Simulation summary

* ErPdBi [F-43m, no. 216]: r²SCAN+D3 isotropic shear modulus 45.0 GPa, orientation-averaged Young's modulus 117 GPa, effective isotropic Poisson ratio 0.295, c11 150 GPa, c12 67.0 GPa, c13 67.0 GPa; vs experimental value: Young's modulus = 110 GPa (half-Heusler, polycrystal, PEM)
* layered perovskite Sr2RuO4 [I4/mmm]: r²SCAN+rVV10 isotropic shear modulus 78.3 GPa, orientation-averaged Young's modulus 200 GPa, effective isotropic Poisson ratio 0.277, c11 304 GPa, c12 76.1 GPa, c13 79.6 GPa; vs experimental value: shear modulus = 66.8 GPa (a Voigt average, at room temperature, from the elastic constants, on a single crystal), C11 = 232 GPa (single crystal, 300 K, resonant ultrasound spectroscopy), C12 = 128 GPa (single crystal, 4 K, pulse-echo ultrasound), C13 = 71 GPa (300 K, resonant ultrasound spectroscopy)